CaO2 (space group C2/c), (010) surface, 3.5 Å film / HSE06 / calculated energy band gap 4.56 eV
orthorhombic Zr4PN2 (space group Cmcm), O_N, substituted fraction x = 1/8 / LDA / density of states N(E) averaged over approximately EF ± 0.4 eV 0.476 states/eV per atom
Cu4Ge2Se5S (space group P1) / SevenNet-0+D3(BJ) (machine-learned potential) / incompressibility 70 GPa
monoclinic HgPb2S2I2 (space group C2/m), (010)-oriented surface, 4.4 Å thick film / HSE06 / calculated Eg (direct) 3.251 eV
HfZr5TiN7 (space group Cm), Cl substituting for N (site 2 of 7), 1 in 21 / v2-sregTM / density of states N(E) averaged over approximately EF ± 0.4 eV 0.359 states/eV per atom
WNbTe4, two-dimensional (2D) nanosheet / r²SCAN / density of states N(E) averaged over approximately EF ± 0.4 eV 0.514 states/eV per atom
trigonal Zn2CdSTe2 (space group P3m1), (11-20)-oriented surface, 8.5 Å thick film / HSE12 (remark: doubtful: it includes the strain energy of another functional's geometry) / surface energy 0.30 J/m^2
Ni2SnS4 (space group Fd-3m) / r2SCAN+rVV10 / formation energy per atom -0.42 eV/atom
YSeO3F (space group P21/m), (010) surface, 3.5 Å film / r²SCAN / valence band maximum below the vacuum level 6.57 eV
orthorhombic TiSe5 (space group Cmcm) / r2SCAN0 (remark: doubtful: the k-mesh, or the interpolation on it, may be too coarse) / calculated max. energy gap near EF 0.423 eV / calculated energy separation between the highest filled and lowest empty states 0.423 eV
triclinic NbS2F2 (space group P-1), two-dimensional (2D) nanosheet, 2-layer-thick film / SG4 / electron affinity 3.56 eV
SnS (space group Cmc21) / HISS / calculated Eg (direct) 1.809 eV [measured: SnS (orthorhombic puckered-layer (Pmcn), Pnma): smallest direct gap = 1.28 eV (300 K, polarized reflection/transmission)]